TlCuZnS2 in I-4m2
functional: r2SCAN+rVV10
remark: without LO-TO splitting
highest zone-center phonon frequency: 295 cm⁻¹

2H-WS2
functional: rev-vdW-DF2
formation energy: -0.9 eV per atom
observed: formation enthalpy = -259.4 kJ/mol, or -0.8962 eV/atom (thermochemical tables)

BaSnF4 in P4/nmm
functional: DFT (r2SCAN)
net magnetic moment: 0.0 μB per atom

SmNiCoO4 in P2/m
functional: a learned potential, on a structure that the potential relaxed and DFT didn't
volume by a learned potential, on a structure that it relaxed and DFT didn't: 11.68 Å³ per atom
formation energy by a learned potential, on a structure that it relaxed and DFT didn't: -2.041 eV per atom
energy above rivals by a learned potential, on a structure that it relaxed and DFT didn't: 171 meV per atom

Hf3S4 in Pm-3m
functional: DFT (r2SCAN)
formation energy: -1.5 eV per atom

LiHS in Ama2
functional: time-dependent LDA
main peak of electron energy loss by TDDFT: 18.3 eV

Na32O15 in Im-3m
functional: DFT (r2SCAN)
computed band gap: 1.3 eV

beta-TeO3
functional: DFT (r2SCAN)
density-of-states mass of the electrons: 0.54 mₑ
electron mass in the lightest direction: 0.45 mₑ
electron mass in the heaviest direction: 0.63 mₑ
electrons' distance to the next band at their edge: 5.00 eV
density-of-states mass of the holes: 9.90 mₑ
hole mass in the lightest direction: 2.72 mₑ